Formula, Symmetry, Theory, Result, experiment
Sc3NiAl2, "P4/mmm, No. 123", r2SCAN, principal EFG component V_zz at the Ni site -0.32 ×10²¹ V/m²; η_Q(Ni) 0.00; magnitude of C_Q(Ni) 1.27 MHz; highest NQR transition frequency for Ni 0.635 MHz; principal EFG component V_zz at the Al site -0.47 ×10²¹ V/m²; η_Q(Al) 0.00, -
CaY2Zn4Si4, "Immm, No. 71", r2SCAN, principal EFG component V_zz at the Ca site -0.77 ×10²¹ V/m²; η_Q(Ca) 0.20; magnitude of C_Q(Ca) 0.762 MHz; highest NQR transition frequency for Ca 0.163 MHz; principal EFG component V_zz at the Y site -2.23 ×10²¹ V/m²; η_Q(Y) 0.65, -
Zr2RhGe2, "P4/mbm, No. 127", r2SCAN, principal EFG component V_zz at the Ge site 7.72 ×10²¹ V/m²; η_Q(Ge) 0.47; magnitude of C_Q(Ge) 36.6 MHz; highest NQR transition frequency for Ge 5.99 MHz, -
LaCrC, P4/nmm, r2SCAN+rVV10, principal EFG component V_zz at the La site -19.1 ×10²¹ V/m²; η_Q(La) 0.00; magnitude of C_Q(La) 95.3 MHz; highest NQR transition frequency for La 20.4 MHz; principal EFG component V_zz at the Cr site 1.91 ×10²¹ V/m²; η_Q(Cr) 0.00, -
SrAgCrTe3, "P21/m, No. 11", r2SCAN+rVV10, principal EFG component V_zz at the Cr site 0.64 ×10²¹ V/m²; η_Q(Cr) 0.98; magnitude of C_Q(Cr) 2.33 MHz; highest NQR transition frequency for Cr 1.34 MHz, -
Ta2PdSe6, "C2/m, No. 12", r2SCAN+rVV10, principal EFG component V_zz at the Ta site -10.9 ×10²¹ V/m²; η_Q(Ta) 0.99; magnitude of C_Q(Ta) 834 MHz; highest NQR transition frequency for Ta 160 MHz, -
BaPdP, "P213, No. 198", r2SCAN, principal EFG component V_zz at the Ba site -4.78 ×10²¹ V/m²; η_Q(Ba) 0.00; magnitude of C_Q(Ba) 27.3 MHz; highest NQR transition frequency for Ba 13.6 MHz; principal EFG component V_zz at the P site -1.70 ×10²¹ V/m²; η_Q(P) 0.00, -
spinel MgRh2O4, Fd-3m, r2SCAN, principal EFG component V_zz at the Mg site 0.00 ×10²¹ V/m²; principal EFG component V_zz at the Rh site -2.59 ×10²¹ V/m²; η_Q(Rh) 0.00; principal EFG component V_zz at the O site -2.05 ×10²¹ V/m²; η_Q(O) 0.00; magnitude of C_Q(O) 1.27 MHz, -
Sr2Al2Ge2P, "C2/m, No. 12", r2SCAN, principal EFG component V_zz at the P site 5.75 ×10²¹ V/m²; η_Q(P) 0.05, -
Pd3Pt3Zn, P63/m, r2SCAN, principal EFG component V_zz at the Pd site 1.40 ×10²¹ V/m²; η_Q(Pd) 0.54; magnitude of C_Q(Pd) 22.3 MHz; highest NQR transition frequency for Pd 6.36 MHz; principal EFG component V_zz at the Zn site 2.23 ×10²¹ V/m²; η_Q(Zn) 0.00, -
NiRuIr6, "P4/mmm, No. 123", r2SCAN, principal EFG component V_zz at the Ni site -3.71 ×10²¹ V/m²; η_Q(Ni) 0.00; magnitude of C_Q(Ni) 14.5 MHz; highest NQR transition frequency for Ni 7.27 MHz; principal EFG component V_zz at the Ru site -0.83 ×10²¹ V/m²; η_Q(Ru) 0.05, -
LiNbO3 (lithium metaniobate), "Amm2, No. 38", r2SCAN, principal EFG component V_zz at the Nb site 4.27 ×10²¹ V/m²; η_Q(Nb) 0.33; magnitude of C_Q(Nb) 33.1 MHz; highest NQR transition frequency for Nb 5.46 MHz, "LiNbO3 (R3c): quadrupole coupling 22.02 MHz (for Nb, for ⁹³Nb)"